First-principles data

Q: What does r²SCAN give for potassium lithium zinc oxide (KLiZnO2) in C2/m, monoclinic?
A: The density is 3.75 g/cm^3, the formation energy with respect to competing phases is -29 meV per atom and the atomisation energy per atom is 3.63 eV per atom.

Q: What does r²SCAN, from the optical spectrum give for barium calcium niobium oxide (Ba8Ca3Nb5O24) in I4/mmm, tetragonal?
A: The Drude plasma energy ħω_p is 0.67 eV.

Task: estimate the r²SCAN result for lithium thallium fluoride (LiTl4F5) in I4/m, tetragonal.
Answer: bulk modulus K 24 GPa

Experimentally, Y2Ti2O7 (Fd-3m) has a volume of 11.70 Å³/atom (293 K, diffraction).
Task: estimate the r²SCAN+rVV10 result for pyrochlore Y2Ti2O7 in Fd-3m.
Answer: mean atomic volume 12 Å3/atom

Task: estimate the HSE result for NaLaScSbO6 in Pc, monoclinic.
Answer: computed band-gap energy 5.7 eV

In the lab, Hg (R-3m) shows a volume of 23.35 Å³/atom (diffraction).
Task: estimate the vdW-DF-cx result for α-Hg in R-3m.
Answer: mean atomic volume 24 Å3/atom

Q: What does r²SCAN give for TlAsO2 in Pca21, orthorhombic?
A: The electronic dielectric permittivity εel (r2SCAN meta-GGA) is 4.73.

Task: estimate the r²SCAN+rVV10 result for magnesium mercury zinc telluride (Mg2HgZnTe4) in I-42m, tetragonal.
Answer: max. principal κL (300 K, BTE, r2SCAN) 2.08 W m-1 K-1 and κ_lat of a polycrystal with 50 nm grains normalised to the single-crystal value (vdW-corrected r2SCAN, T = 300 K) 51.7 %

Q: What does DD-RSH-CAM with spin-orbit coupling give for mercury zinc selenide (HgZn2Se3) in Cc, monoclinic?
A: The computed difference between the lowest direct and fundamental band gaps (E_dir − Eg) in DD-RSH-CAM is 0.00 eV.

Q: What does r²SCAN give for sodium zirconium nitride (Na2ZrN2) in P-3m1, trigonal?
A: The ρ(300 K) is 31 μΩ cm.

Q: What does GGA-PBEsol give for vanadium gallium nitride (V2GaN) in P63/mmc, hexagonal?
A: The bulk modulus K is 190 GPa.

Task: estimate the r²SCAN+rVV10 result for a (203)-oriented surface of MgTiIn2 intermetallic in P4/mmm, tetragonal.
Answer: surface energy σ 1.0 J/m^2

Task: estimate the r²SCAN, for the best-conducting or the mean polarisation result for barium palladium germanide (BaPdGe2) in Pmmn, orthorhombic (remark: above a zero of ε1 at 1.62 eV that is too damped to count).
Answer: lowest plasmon energy ħω_p (highest-conductivity or averaged polarization) 12.20 eV

Task: estimate the G0W0@r²SCAN result for Pt3Al intermetallic in P4/mbm, tetragonal.
Answer: excited-electron lifetime at 2 eV from one-shot GW 7.9 fs, G0W0 electron inelastic mean free path at 2 eV 5.0 nm, G0W0 electron inelastic mean free path at 5 eV 2.4 nm, hot-hole lifetime at 2 eV (G0W0) 4.9 fs and inelastic mean free path (IMFP) of 2 eV holes from G₀W₀ 1.0 nm

Task: estimate the r²SCAN result for HoAsO4 in I41/amd, tetragonal.
Answer: max. principal κL (300 K, BTE, r2SCAN) 12.95 W m-1 K-1 and increase in κL from natural abundance to isotopically pure at room temperature in r2SCAN 0.1 %

Q: What does r²SCAN give for cesium gadolinium beryllium telluride (CsGdBeTe3) in Cmcm, orthorhombic (remark: without scattering by spins)?
A: The κph,a (300 K, r2SCAN BTE) is 1.19 W m-1 K-1, the lattice thermal conductivity along the b axis at room temperature (BTE, r2SCAN) is 0.32 W m-1 K-1, the lattice thermal conductivity along the c axis at room temperature (BTE, r2SCAN) is 0.65 W m-1 K-1, the directionally averaged lattice thermal conductivity κl at room temperature for a monoisotopic composition (Peierls–Boltzmann equation, r2SCAN) is 0.73 W m-1 K-1 and the max. principal κL (300 K, BTE, r2SCAN) is 1.19 W m-1 K-1.